Computed values

Task: estimate the TASK result for BaAgCu₃Se₃ (Cmcm, No. 63).
Answer: calculated Eg^dir − Eg (TASK) 0.67 eV

Task: estimate the r²SCAN result for NaZr₂NbN₄ (Cmmm, No. 65).
Answer: heat of formation -1.49 eV per atom

Task: estimate the r²SCAN result for LuCu₄Ga (F4̄3m, No. 216).
Answer: heat of formation -0.29 eV per atom

Task: estimate the r²SCAN result for δ-aluminum hydroxide.
Answer: volume 6.7 Å³ per atom
Experiment gives Al(OH)3 (P21/c) a volume of 7.64 Å³/atom (diffraction).

Q: What does PBEsol give for Ni₃TlN (Pm3̄m, No. 221)?
A: The net magnetization is 0.00 Bohr magnetons per atom.

Q: What does HSE06 give for TlAuCl4 (C2/c)?
A: The calculated band gap Eg is 2.46 eV.

Q: What does r²SCAN give for NaHoIn₆ (Fm3̄m, No. 225)?
A: The ρ_calc is 7.36 g cm⁻³ and the N(EF) is 0.463 per eV per atom.

Q: What does r²SCAN give for KSb3O4Br2 (Amm2)?
A: The volume is 19.6 Å³ per atom.

Task: estimate the r²SCAN result for Ra₃Ga₃NbSi₂O₁₄ (P321, No. 150).
Answer: static k value 12.2

Task: estimate the r²SCAN result for NaCaP (Amm2, No. 38).
Answer: static dielectric constant used in the polaron calculation 17.5

Q: What does r²SCAN give for WPdP₈ (P2/c, No. 13)?
A: The volume is 16.9 Å³ per atom.

Task: estimate the PBEsol result for TaGa₃ (I4/mmm, No. 139).
Answer: volume 15.4 Å³ per atom
As measured, it has a volume of 16.05 Å³/atom (diffraction).

Q: What does PBEsol, for one domain at 0 K give for Li2SO4 (I-42m)?
A: The abs(d33) is 0.0 pC/N.

Task: estimate the r²SCAN result for AcGaO₃ (Pm3̄m, No. 221).
Answer: heat of formation -2.96 eV per atom

Q: What does HSE06 give for K₂Ge₂Si₂O₇ (P3̄m1, No. 164)?
A: The calculated smallest valence-to-conduction band separation at the same k-point is 4.86 eV.

Task: estimate the PBEsol result for CaZn₂Ga₂ (I4/mmm, No. 139).
Answer: ρ_calc 5.59 g cm⁻³ and N(EF) 0.33 per eV per atom